{"formula": "tetragonal cadmium beryllium sulfide Cd3BeS4", "sg": "I-42m", "xc": "DD-r2SCANH with spin-orbit coupling", "theoretical bandgap energy [eV]": 3.2}
{"formula": "orthorhombic barium lanthanum aluminum oxide BaLaAlO4(011) slab", "sg": "P212121", "xc": "band alignment in G0W0 (on r2SCAN's bands)", "remark": "edges about 0.7 eV deeper on a face of like energy", "IP (G0W0, most stable surface) [eV]": 6.35, "EA (G0W0, most stable surface) [eV]": -0.69}
{"formula": "galena (PbS)", "xc": "DFT-r2SCAN", "atomic volume [Å^3/atom]": 27, "experiment": "volume 25.98 Å³/atom (200 K, diffraction)"}
{"formula": "cubic ordered In0.125Ga0.875Sb", "sg": "F-43m", "case": "cobalt interstitial defect", "xc": "the study of a defect (r2SCAN+rVV10, against HSE06's band edges)", "formation energy of the defect with the Fermi level at mid-gap, under growth conditions that favour it [eV]": 2.39, "ΔEf of the interstitial (EF at mid-gap, μ of the pure element) [eV]": 2.23}
{"formula": "tetragonal VCuAl2 intermetallic", "sg": "P4/mmm", "case": "(221) facet", "xc": "DFT-r2SCAN", "work function Φ [eV]": 4.1}
{"formula": "cubic ordered In0.875Al0.125As", "sg": "F-43m", "xc": "DFT-r2SCAN", "shear modulus G [GPa]": 30, "Young's modulus [GPa]": 78}
{"formula": "tetragonal RuAl4 intermetallic", "sg": "P-421c", "case": "(101) facet", "xc": "DFT-r2SCAN", "E_surf [J m⁻²]": 1.4}
{"formula": "trigonal Ba3ZnTiWO9", "sg": "P3m1", "xc": "HSE06, of the electrons alone, at long wavelengths", "birefringence Δn": 0.045, "refractive index": 2.103}
{"formula": "orthorhombic CuGaTeSe", "sg": "I212121", "case": "substitutional bismuth impurity at the selenium site", "xc": "the study of a defect in HSE06 (with r2SCAN+rVV10's lattice and size correction)", "donor ionisation energy EC − ED calculated with HSE06 [eV]": 1.14, "HSE06 acceptor ionisation energy of the defect, measured from the top of the valence band [eV]": 0.69, "distance of the deepest charge transition level from the closer band edge, calculated with HSE06 [eV]": 0.60}
{"formula": "rhombohedral CsNa3Au intermetallic", "sg": "R-3m", "xc": "r2SCAN+rVV10", "atomic volume [Å^3/atom]": 41}
{"formula": "orthorhombic yttrium tantalum nitride Y3TaN4", "sg": "Cmmm", "case": "phosphorus interstitial defect", "xc": "DFT-r2SCAN", "remark": "with the framework broken", "binding energy of a single interstitial P atom [eV]": -3.85}
{"formula": "cubic zirconium tungsten nitride Zr3WN6(111) slab", "sg": "Ia-3", "xc": "DFT-r2SCAN", "valence band maximum below the vacuum level [eV]": 5.3}
{"formula": "orthorhombic silver bismuth oxide Ag4Bi2O5", "sg": "Pnna", "xc": "DFT-r2SCAN", "atomic volume [Å^3/atom]": 17, "experiment": "volume 16.22 Å³/atom (diffraction)"}
{"formula": "hexagonal hafnium aluminum boride Hf3AlB8", "sg": "P6/mmm", "xc": "DFT (LDA)", "shear modulus G [GPa]": 171, "Young's modulus [GPa]": 416}
{"formula": "tetragonal LiSc4Pt3 intermetallic", "sg": "I4/mmm", "xc": "DFT-r2SCAN", "B0 [GPa]": 110}
{"formula": "orthorhombic TlTiWO5F", "sg": "Ima2", "xc": "r2SCANh", "formation energy from the elements [eV per atom]": -2.6}
{"formula": "monoclinic strontium osmium oxide Sr7Os4O19", "sg": "C2/m", "xc": "DFT-r2SCAN", "atomic volume [Å^3/atom]": 13}
{"formula": "Cd2InBi5", "sg": "Cm", "case": "(22-1) surface", "xc": "RPBE", "E_surf [J m⁻²]": 0.2}
{"formula": "hexagonal hafnium indium carbide Hf4InC3", "sg": "P63/mmc", "xc": "DFT-r2SCAN", "total magnetic moment per atom [μB per atom]": 0.0}
{"formula": "tetragonal MnPt8 intermetallic", "sg": "I4/mmm", "case": "(301) facet, slab: large", "xc": "learned potential, on a structure that it relaxed and DFT didn't", "machine-learning force field (MLFF) adsorption energy ΔE_ads of C at a geometry relaxed only with the MLFF [eV]": 1.88, "CO adsorption energy E_ads by machine-learned force field (MLFF-optimised geometry, not re-optimised with DFT) [eV]": -1.59, "E_ads(C) − E_ads(CO) (ML potential energies and geometry, not DFT-relaxed) [eV]": 3.47}
{"formula": "Sr7CoTi6Ir2O24", "sg": "Cm", "xc": "DFT-r2SCAN", "atomic volume [Å^3/atom]": 12}
{"formula": "orthorhombic potassium lutetium magnesium selenide KLuMgSe3", "sg": "Cmcm", "xc": "r2SCAN+U, at the ground state's structure", "estimated EC − E_5d(Ce³⁺) [eV]": 0.59}
{"formula": "cubic Co7RhPd24 intermetallic", "sg": "Pm-3m", "xc": "DFT-r2SCAN", "total magnetic moment per atom [μB per atom]": 0.8}
{"formula": "hexagonal iron indium germanide Fe3InGe2(20-21) slab", "sg": "P6/mmm", "xc": "DFT-r2SCAN", "E_surf [J m⁻²]": 1.3}
{"formula": "monoclinic strontium nickel molybdenum oxide Sr2NiMoO6", "sg": "C2/m", "xc": "DFT-HSE06", "total magnetic moment per atom [μB per atom]": 0.0}
{"formula": "monoclinic calcium beryllium silicide Ca3Be2Si4", "sg": "C2/m", "xc": "DFT-r2SCAN", "shear modulus G [GPa]": 59, "Young's modulus [GPa]": 138}
{"formula": "CuZn2GaTe4", "sg": "I-42m", "xc": "DFT-r2SCAN", "crystal density [g/cm^3]": 5.76, "energy relative to competing phases [meV per atom]": 5, "E_coh [eV per atom]": 2.79}
{"formula": "NaGdTiO4", "sg": "Pbcm", "xc": "DFT-HSE06", "theoretical minimum vertical gap between the valence and conduction bands [eV]": 4.23}
{"formula": "monoclinic Ti6CSe2", "sg": "C2/m", "xc": "DFT-r2SCAN", "shear modulus G [GPa]": 73, "Young's modulus [GPa]": 189}
{"formula": "orthorhombic RaGe2O5", "sg": "Cmce", "xc": "DFT-HSE06", "electron complexity factor (HSE06)": 1, "HSE06 electron effective mass along the lightest direction [m₀]": 0.27, "effective mass m* of electrons along the axis of largest mass from the HSE06 hybrid functional [m₀]": 0.46, "smallest HSE06 direct gap between the first and second conduction bands near the band edge [eV]": 0.54, "assured Fermi surface complexity factor for electrons from HSE06": 1, "assured DOS mass md* for electrons from HSE06 [m₀]": 0.32}
{"formula": "Zr4CuGe", "sg": "P4/mcc", "case": "(101) surface", "xc": "DFT-r2SCAN", "work function Φ [eV]": 3.5}
{"formula": "Mg3Ag7In2", "sg": "I4/mmm", "xc": "DFT-r2SCAN", "B0 [GPa]": 82}